Computed values

With PET-MAD-S 1.6 (machine-learned potential), we obtain for Nb₃TaAs₂P₂ in Pmm2, no. 25 (-1.2% biaxial strain in the (001) plane) a strain energy of 4.614 meV atom⁻¹ and an average in-plane stress (tensile positive) of -3.760 GPa. With GGA-PBE, we obtain for titanium tin oxide (Ti₂SnO₆) in C222, no. 21 (on the lattice of Ti2GeO6) an avg. NN distance r_NN of 1.801 Å and a ⟨d⟩ from the Sn site to its 4 NNs of 1.923 Å. With HSEsol, we obtain for low cristobalite (SiO₂) a calculated lowest direct bandgap of 7.289 eV. In experiments on SiO2 (P42/mnm), the optical gap is 8.75 eV (single crystal, 290 K, optical absorption threshold). With GGA-PBEsol, we obtain for Ti2NiAl3 in Pmm2 a density of 4.480 g/cm^3, an avg. NN distance r_NN of 2.680 Å, a unit-cell edge length a of 3.798 Å, a unit-cell parameter b of 3.880 Å, a cell length c of 11.84 Å and a ⟨d⟩ from the Ni site to its 12 NNs of 2.713 Å. With LDA, we obtain for Sc3InAlN5 in R3m an effective mass of electrons of 0.46 m_e. With GGA-PBE, we obtain for H-LaBO3 in P21/m (+1% uniaxial strain along [001]) an atomic volume of 13.2 Å3/atom. As measured, unstrained LaBO3 (P21/m) has a volume of 12.86 Å³/atom (diffraction). Calculations on IrCo5 in Amm2 (at 6 GPa) with vdW-DF yield a near-Fermi-level density of states (DOS, window half-width ≈ 0.2 eV) of 1.103 states/eV per atom, a spin polarization around the Fermi energy of -21.05 % and a maximum spin magnetic moment on a single atom of 1.709 μ_B. With vdW-DF-C09, we obtain for Co₂Rh intermetallic in I4/mcm, no. 140 a net magnetic moment μ of 1.32 Bohr magnetons per atom. Calculations on cadmium aluminum tin oxide (CdAl₂SnO₆) in P3̄m1, no. 164 (+0.75% biaxial strain in the (0001) plane) with PBE0 yield a calculated lowest direct bandgap of 1.056 eV. Calculations on RbO4I in F-43m (at 3 GPa) with GGA-PBE (remark: doubtful) yield an avg. NN distance r_NN of 2.075 Å. With GGA-PBE, we obtain for Ag2O3 in Pn-3m a near-Fermi-level density of states (DOS, window half-width ≈ 0.2 eV) of 0.716 states/eV per atom. With LDA, we obtain for L11 CuPt in R3̄m, no. 166 (remark: doubtful) a near-Fermi-level density of states (DOS, window half-width ≈ 0.2 eV) of 0.406 states/eV per atom. With GGA-PBE, we obtain for AgTl₄ intermetallic in Im3̄m, no. 229 (at 2 GPa) (remark: doubtful) a near-Fermi-level density of states (DOS, window half-width ≈ 0.2 eV) of 0.432 states/eV per atom. Calculations on iron nickel boride (FeNiB) in Fmmm, no. 69 (+3% uniaxial strain along [001], other dimensions held) with GGA-PBEsol yield an avg. NN distance r_NN of 2.123 Å, a minimum first-shell distance around Fe of 2.185 Å and a maximum first-shell Fe–neighbour separation r_max of 2.718 Å. With PET-OMAD-S (machine-learned potential), we obtain for ZnCdSi₂O₆ in R3, no. 146 (-3% uniaxial strain along [1-100]) an atomic volume of 9.7 Å3/atom. Calculations on FeCoPtNi in Pmmm with GGA-PBEsol yield a net magnetic moment μ of 1.37 Bohr magnetons per atom. As measured, Fe0.25Co0.25Ni0.25Pt0.25 (alloy, Fm-3m) has a saturation moment per atom of 1.464 μB (magnetization isotherm at 50 K). With PET-OMat-S (machine-learned potential), we obtain for sodium cobalt zirconium fluoride (NaCoZr₂F₁₁) in C2/m, no. 12 (+1% uniaxial strain along [010]) an atomic volume of 14.8 Å3/atom. As measured, unstrained NaCoZr2F11 (C2/m) has a volume of 13.98 Å³/atom (293 K, diffraction). With rev-vdW-DF2, we obtain for h-BN (-1.5% uniaxial strain along [1-100]) a unit-cell edge length a of 2.484 Å, a cell length c of 6.541 Å, a density of 2.336 g/cm^3, an avg. NN distance r_NN of 1.433 Å, a minimum first-shell distance around N of 1.433 Å and a maximum first-shell N–neighbour separation r_max of 1.445 Å. In experiments on unstrained BN (hexagonal, P63/mmc), a = 2.5, c = 6.66 Å (298 K) and the density is 2.2 g/cm³. With r²SCAN, we obtain for a nanosheet of Sn₂GeTe₄Se₂ a calculated band gap of 0.00 eV. Calculations on AlGaNP in P3m1, no. 156 (-2% biaxial strain in the (0001) plane) with PET-OMat-S+D3(BJ) (machine-learned potential) yield an atomic volume of 14.5 Å3/atom. With PET-MAD-S 1.6 (machine-learned potential), we obtain for ReSSe in P3̄m1, no. 164 (remark: doubtful: it includes the strain energy of another functional's geometry) a heat of formation of -0.20 eV per atom. With MACE-MPA-0+D3(BJ) (machine-learned potential), we obtain for ordered Sn₀.₂₅Si₀.₇₅O₂ in P3m1, no. 156 (remark: without LO-TO splitting) an ω_max(Γ) of 1205 cm-1. With PET-OMat-S (machine-learned potential), we obtain for Zn₄S₂SeTe in P1, no. 1 an atomic volume of 23.2 Å3/atom. Calculations on barium titanium zirconium oxide (Ba₂TiZrO₆) in P4/mmm, no. 123 (-2% uniaxial strain along [100]) with GGA-PBEsol yield an atomic volume of 13.4 Å3/atom.